First-principles data

compound	symmetry	system	method	remark	result	lab value
germanium monosulfide	-	2D form, +0.75% uniaxial strain along a shortest lattice vector	HSE06@PBE	-	calculated smallest direct gap 2.626 eV	-
Ag2In2GeS6	Cc	+2.25% shear strain between [010] and [001]	GGA-PBEsol	-	hole mass (harmonic mean over directions) 0.931 m_e; energy relative to the unstrained cell 0.715 meV/atom; shear stress 0.465 GPa	-
Hf3Ni2Si3 (hafnium nickel silicide)	Cmcm, No. 63	-1% biaxial strain in the (001) plane	PET-OMat-S (machine-learned potential)	-	volume 15.1 Å³/atom	unstrained Hf3Ni2Si3 (Cmcm): volume = 15.35 Å³/atom (diffraction)
Mg3Zn2O5 (magnesium zinc oxide)	R-3m, No. 166	-	r²SCAN	doubtful: it includes the strain energy of another functional's geometry	formation energy -2.39 eV/atom	-
As2Pd3Se2	C2/m, No. 12	+5.4% shear strain between [010] and [001]	MACE-MPA-0 (machine-learned potential)	-	energy relative to the unstrained cell 1.865 meV/atom; shear stress 0.563 GPa	-
BaSrZr2O6 (barium strontium zirconium oxide)	P4/mmm, No. 123	+3.6% biaxial strain in the (001) plane	r²SCAN	-	energy relative to the unstrained cell 38.38 meV/atom; mean in-plane stress, positive in tension 11.12 GPa	-
Fe-Pt-Ni compound FePt2Ni	Pmmm, No. 47	+1.2% uniaxial strain along [001]	GGA-PBEsol	-	longest distance from Fe to its first shell of neighbours 2.725 Å; mean transverse strain -0.367 %	-
BiS3Sb	C2, No. 5	-	GLLB-SC	-	mean electron effective mass 0.36 m_e	-
Cu2GaAlO4 (copper gallium aluminum oxide)	P-3m1, No. 164	-	revTPSS	doubtful: it includes the strain energy of another functional's geometry	formation energy -1.67 eV/atom	-
platinum dialuminide	Fm-3m, No. 225	on the lattice of PtIn2	GGA-PBE	-	mean distance to the nearest neighbour 2.805 Å; mean distance from the Al site to its 4 nearest neighbours 2.805 Å	-
Cu-Co-Ni compound Cu2Co3Ni3	P-4m2, No. 115	-	EAM (force field)	-	elastic constant C44 108.6 GPa	-
Mo3ReS8 (molybdenum rhenium sulfide)	Pmm2, No. 25	-	PBE+D3(BJ)	-	lattice constant a 3.135 Å; lattice constant b 12.06 Å; lattice constant c 5.456 Å; density 5.881 g/cm³; mean distance to the nearest neighbour 2.391 Å	-
MgZn4S4Se	R3m	-	GGA-PBEsol	without LO-TO splitting	highest zone-center phonon frequency 387 cm-1	-
PtPd	P4/mmm	on the lattice of PtAu	PW91+SOC	-	density of states within about 0.2 eV of the Fermi level 1.920 states/eV per atom	-
GaBiO4 (gallium bismuth oxide)	P3_121, No. 152	+3% biaxial strain in the (0001) plane, other dimensions held	r²SCAN	-	calculated smallest direct gap 1.381 eV	-
galena (PbS)	Fm-3m	-	GGA-PBEsol	-	bulk modulus 60 GPa	bulk modulus = 52.9 GPa
Cd2SeTe	P3m1, No. 156	+3% biaxial strain in the (0001) plane, other dimensions held	GGA-PBE	-	lowest optical phonon at the zone centre (negative if imaginary) 30.43 cm⁻¹	-
InAlO3	Cm	-	SCAN	doubtful: it includes the strain energy of another functional's geometry	formation energy -2.46 eV/atom	-
Eu2STe	P4/mmm, No. 123	-	GGA-PBEsol	-	mean Fermi velocity 1.382 10⁵ m/s; largest spin moment on one atom 6.581 μB	-
ZrTi3N4 (zirconium titanium nitride)	C2/m, No. 12	+1.5% uniaxial strain along [001]	GFN1-xTB (tight binding)	-	volume 9.5 Å³/atom	-
β-Y2Si2O7	C2/m	-	GGA-PBEsol	-	mean electron effective mass 0.51 m_e	-
CsInTi2O6 (cesium indium titanium oxide)	P4/mmm, No. 123	on the lattice of CsInHf2O6	GGA-PBE	-	mean distance to the nearest neighbour 2.188 Å; mean distance from the Ti site to its 6 nearest neighbours 2.083 Å	-
BrClCsISn	P4/mmm, No. 123	+2.4% uniaxial strain along [100], other dimensions held	r²SCAN	-	hole mass (harmonic mean over directions) 0.059 m_e; uniaxial stress, positive in tension 0.987 GPa	-
HfO8SiSn2	Cmmm, No. 65	+1.5% biaxial strain in the (001) plane	GGA-PBEsol	-	volume 11.3 Å³/atom	-